Ti2FeCo (space group P4/mmm)
functional: AM05
density of states within about 0.4 eV of the Fermi energy: 0.818 states/eV per atom
degree of spin polarisation around EF: 21.49 %
largest single-site spin moment (m_max): 0.648 Bohr magnetons

HfN5Ti4 (space group R-3m), O incorporated on the N sublattice (site 2 of 3), site fraction 1/20
functional: DFT (PBEsol)
density of states within about 0.4 eV of the Fermi energy: 0.389 states/eV per atom

MoNb2S8W (space group Pmm2), neutral Nb vacancy (site 2 of 2), supercell of 24 atoms
functional: GFN1-xTB (tight binding)
remark: doubtful: the average over energy may be far from the value at the Fermi level itself, and can even change the other way
density of states within about 0.4 eV of the Fermi energy: 0.482 states/eV per atom

Mo4W (space group C2/m), Ta incorporated on the Mo sublattice (next to 6 Mo and 2 W), 12.5% Ta-doped
functional: PW91
density of states within about 0.4 eV of the Fermi energy: 0.551 states/eV per atom

PtSe2Te2Ti (space group Pm), Bi incorporated on the Te sublattice (next to 1 Pt and 2 Ti), site fraction 1/8
functional: PBE+D3(BJ)
density of states within about 0.4 eV of the Fermi energy: 0.331 states/eV per atom

Mn3Ni2Si (space group Fd-3m), neutral Ni vacancy, 24-atom cell
functional: DFT (PBEsol)
density of states within about 0.4 eV of the Fermi energy: 0.831 states/eV per atom
degree of spin polarisation around EF: -23.26 %
net μ_spin per cell: 41.92 Bohr magnetons
largest single-site spin moment (m_max): 3.239 Bohr magnetons

C5Hf2Ta3 (space group I4/mmm)
functional: LAK
density of states within about 0.4 eV of the Fermi energy: 0.252 states/eV per atom

4H-Ag (space group P63/mmc), neutral Ag vacancy (site 2 of 2), 36-atom cell
functional: SCC-DFTB (tight binding)
density of states within about 0.4 eV of the Fermi energy: 0.353 states/eV per atom

HfPtSe3Te, P incorporated on the Te sublattice (next to 1 Hf and 2 Pt) in a sheet, 16.7% P-doped
functional: r2SCAN meta-GGA
density of states within about 0.4 eV of the Fermi energy: 0.127 states/eV per atom

NbO4Ti (space group Pc)
functional: DFT (PBEsol)
density of states within about 0.4 eV of the Fermi energy: 0.511 states/eV per atom

Ta4NbN5 (space group P-6m2), neutral Ta vacancy (site 1 of 2), 40-atom cell
functional: DFT (PBEsol)
density of states within about 0.4 eV of the Fermi energy: 0.205 states/eV per atom

L10 NiPt (space group P4/mmm)
functional: r2SCAN meta-GGA
density of states within about 0.4 eV of the Fermi energy: 1.010 states/eV per atom
degree of spin polarisation around EF: -58.32 %
largest single-site spin moment (m_max): 0.915 Bohr magnetons
measured: Ni0.5Pt0.5 (alloy, Fm-3m): ordered moment = 0.28 μB (for Ni, magnetic diffuse neutron scattering)

Ge2W (space group I4/mmm), neutral Ge vacancy, supercell of 48 atoms
functional: r2SCAN meta-GGA
density of states within about 0.4 eV of the Fermi energy: 0.281 states/eV per atom

CuSbSr (space group P63/mmc)
functional: RPBE
remark: doubtful
density of states within about 0.4 eV of the Fermi energy: 0.110 states/eV per atom

Al3Mg (space group Cmmm), Zn incorporated on the Mg sublattice, site fraction 1/8
functional: DFT (PBE)
remark: doubtful
density of states within about 0.4 eV of the Fermi energy: 0.331 states/eV per atom

Ge2SiSn3 (space group P3m1), P incorporated on the Ge sublattice (next to 4 Sn), 25% P-doped
functional: DFT-LDA
density of states within about 0.4 eV of the Fermi energy: 0.193 states/eV per atom